According to DFT-PBEsol, Cs2CuBiF6 (P4/mmm) has an enthalpy of formation of -2.2 eV/atom.
At the DFT-PBEsol level, ordered Hg0.625Zn0.375S0.125Se0.875 (R3m) shows an enthalpy of formation of -0.3 eV/atom.
According to WC, Sr2HfSnO6 (P4/mmm) (remark: doubtful: it includes the strain energy of another functional's geometry) has an enthalpy of formation of -2.8 eV/atom.
At the MACE-MPA-0 (machine-learned potential) level, Sc2Ti2Se7 (C2/m) shows an enthalpy of formation of -1.2 eV/atom.
At the WC level, Ta2NbGe3 (P-3m1) shows an enthalpy of formation of 0.0 eV/atom.
According to DFT-PBE, FePt (Pm-3m) (remark: not the ground state; doubtful: it includes the strain energy of another functional's geometry) has an enthalpy of formation of 0.0 eV/atom. Experimentally, FePt (P4/mmm) has a formation enthalpy of -46 kJ/mol (high-temperature direct synthesis calorimetry).
According to DFT-r2SCAN, B3Sb2As (Imm2) has an enthalpy of formation of 0.2 eV/atom.
According to SevenNet-0+D3(BJ) (machine-learned potential), Hf2ZrSnO8 (I-42m) has an enthalpy of formation of -3.1 eV/atom.
At the DFT-PBEsol level, Ge7C (Cm) shows an enthalpy of formation of 0.3 eV/atom.
According to LAK, ordered PtGe0.5Si0.5 (P4/mmm) (remark: doubtful: it includes the strain energy of another functional's geometry) has an enthalpy of formation of -0.1 eV/atom.
According to MACE-MPA-0+D3(BJ) (machine-learned potential), In7N2P3As2 (Cm) has an enthalpy of formation of -0.1 eV/atom.
At the optB88-vdW level, TaW2MoTe8 (Pmm2) shows an enthalpy of formation of -0.2 eV/atom.
According to SevenNet-0 (machine-learned potential), CdIn2HfO4 (P-3m1) (remark: doubtful: it includes the strain energy of another functional's geometry) has an enthalpy of formation of -1.6 eV/atom.
According to r2SCAN+D3(BJ), Bi4P (I4/mmm) (remark: doubtful: it includes the strain energy of another functional's geometry) has an enthalpy of formation of 0.3 eV/atom.
At the DFT-PBEsol level, Cs2Se (P6_3/mmc) shows an enthalpy of formation of -1.1 eV/atom.
According to DFT-PBEsol, TiBiAl2O6 (R3) has an enthalpy of formation of -2.5 eV/atom.
At the DFT-PBE level, a free-standing 2D crystal of VO2 shows an enthalpy of formation of -2.1 eV/atom.
According to MACE-MPA-0 (machine-learned potential), cubic perovskite BaSnO3 (started as Pm-3m) has an enthalpy of formation of -2.3 eV/atom.
According to rev-vdW-DF2, ZrTaSnSe6 (P3m1) has an enthalpy of formation of -0.8 eV/atom.
At the DFT-r2SCAN level, HfZr2WI12 (R-3m) (remark: doubtful: it includes the strain energy of another functional's geometry) shows an enthalpy of formation of -0.6 eV/atom.
At the MACE-MPA-0+D3(BJ) (machine-learned potential) level, MoSeTe (P6_3mc) shows an enthalpy of formation of -0.5 eV/atom.
At the DFT-PBE level, Fe2Ni (Fd-3m) shows an enthalpy of formation of 0.2 eV/atom.
At the DFT-r2SCAN level, ordered Sn0.625Si0.375 (P3m1) shows an enthalpy of formation of 0.2 eV/atom.
At the DFT-PBE level, CdB4Ge (Pmmm) shows an enthalpy of formation of 0.5 eV/atom.
At the MACE-MPA-0 (machine-learned potential) level, a free-standing 2D crystal of BiScSeTe2 shows an enthalpy of formation of -0.8 eV/atom.
At the DFT-r2SCAN level, Ta2W2CN (P2/m) shows an enthalpy of formation of -0.4 eV/atom.
According to rSCAN, ordered PbZr0.6Ti0.4O3 (R3m) (remark: doubtful: it includes the strain energy of another functional's geometry) has an enthalpy of formation of -2.7 eV/atom.
At the DFT-PBEsol level, Th2BiO2I (P4mm) shows an enthalpy of formation of -2.4 eV/atom.
According to PET-OMat-S (machine-learned potential), ThRu2Sn2 (I4/mmm) has an enthalpy of formation of -0.3 eV/atom.
At the DFT-r2SCAN level, WCoGe2Si2 (P4/mmm) (remark: doubtful: it includes the strain energy of another functional's geometry) shows an enthalpy of formation of 0.1 eV/atom.
According to DFT-PBEsol, Cd8S3Se5 (P2/m) has an enthalpy of formation of -0.5 eV/atom.
At the PBE+D3 level, HgGeO3 (R32) shows an enthalpy of formation of -0.9 eV/atom.